When CuAu-ordered copper indium sulfide in P-4m2, no. 115 (+3% (110) biaxial strain) is calculated with LC-ωPBE, the calculated smallest direct gap is 6.135 eV, the energy relative to the unstrained cell is 8.835 meV/atom and the mean in-plane stress, positive in tension is 2.234 GPa. Experiment gives unstrained CuInS2 (I-42d) a band gap of 1.5 eV (optical absorption and thermoreflectance).
When CsYTe$_2$ in R3m, no. 160 is calculated with HSE06, the calculated smallest direct gap is 2.576 eV.
We ran HSE06 on ordered Mg$_{0.75}$Zn$_{0.25}$O in Pmmm, no. 47 (biaxially strained by +2.4% in the (001) plane, cell otherwise fixed) and found that its calculated smallest direct gap is 5.032 eV.
When Cs$_2$PdS$_2$ in Immm, no. 71 is calculated with WC, the calculated smallest direct gap is 1.425 eV.
We ran HSE06 on ordered Mg$_{0.5}$Cd$_{0.5}$Se in P-4m2, no. 115 (-2.4% (001) biaxial strain) and found that its calculated smallest direct gap is 2.464 eV.
We ran HSE06@PBE on GaAl$_2$P$_3$ in Imm2, no. 44 and found that its calculated smallest direct gap is 2.634 eV.
We ran HSE06 on K$_2$Mg$_2$Si$_2$O$_7$ in P-31m, no. 162 and found that its calculated smallest direct gap is 7.058 eV.
We ran HSE06 on ordered Ga$_{0.4}$Al$_{0.6}$N in R3m, no. 160 (-2.4% (0001) biaxial strain) and found that its calculated smallest direct gap is 4.342 eV. In experiments on Ga0.4Al0.6N (alloy, wurtzite, P63mc), the band gap is 4.72 eV (film, 295 K, optical transmission).
We ran DD-r²SCANH on CsAuSe$_3$ in C2/c, no. 15 and found that its calculated smallest direct gap is 2.001 eV.
We ran HSE06 on AlPbO$_3$ in P-31m, no. 162 and found that its calculated smallest direct gap is 1.215 eV.
When YAlV$_2$O$_8$ in I-4, no. 82 is calculated with HSE06, the calculated smallest direct gap is 3.589 eV.
When Ca$_3$In$_2$O$_6$ in I4/mmm, no. 139 (P = 6 GPa) is calculated with GW (G0W0 from r²SCAN), the calculated smallest direct gap is 3.657 eV.